First-principles data

Ga3Al2Sb5 [I-4m2] was studied in PET-MAD-S 1.6+D3(BJ) (machine-learned potential), where its volume per atom equals 28.7 A^3/atom.
Nb [Fm-3m, no. 225] was studied in DFT-PBE, where its volume per atom equals 18.7 A^3/atom. Measurements on Nb (Im-3m) find a volume of 18.56 Å³/atom (diffraction).